Formula & Symmetry & System & expt. & Functional & Result \\
\hline
fluorite-type CoSi2 & Fm-3m & +0.8% biaxial strain in the (001) plane & - & WC & density of states within about 0.2 eV of the Fermi level 0.343 states/eV per atom; mean Fermi velocity 7.456 10⁵ m/s \\
monoclinic Co$_2$Ni$_2$SiGe$_3$ & Pm & -3% uniaxial strain along [010] & - & DFT (PBEsol) & density of states within about 0.2 eV of the Fermi level 0.395 states/eV per atom; energy relative to the unstrained cell 1.845 meV/atom; uniaxial stress, positive in tension -1.700 GPa \\
NiO (nickel oxide) & - & 2D form, +0.8% uniaxial strain in its plane, at right angles to a shortest lattice vector & - & DFT (PBE) & density of states within about 0.2 eV of the Fermi level 0.641 states/eV per atom; spin polarisation near the Fermi level -45.14 %; largest spin moment on one atom 0.965 μB; energy relative to the unstrained cell 0.516 meV/atom; uniaxial stress, positive in tension 0.716 N/m \\
Mo (molybdenum) & - & - & shear modulus 120 GPa (bcc), Young's modulus 331 GPa (wire filament), C11 465 GPa (body-centered cubic, quoted earlier experiment), C12 161.6 GPa (298 K, ultrasonic pulse superposition) & r2SCAN+rVV10 & density of states within about 0.2 eV of the Fermi level 0.562 states/eV per atom; mean Fermi velocity 8.337 10⁵ m/s; shear modulus (Hill average) 129.1 GPa; Young's modulus (Hill average) 335.5 GPa; elastic constant C11 502.2 GPa; elastic constant C12 167.1 GPa \\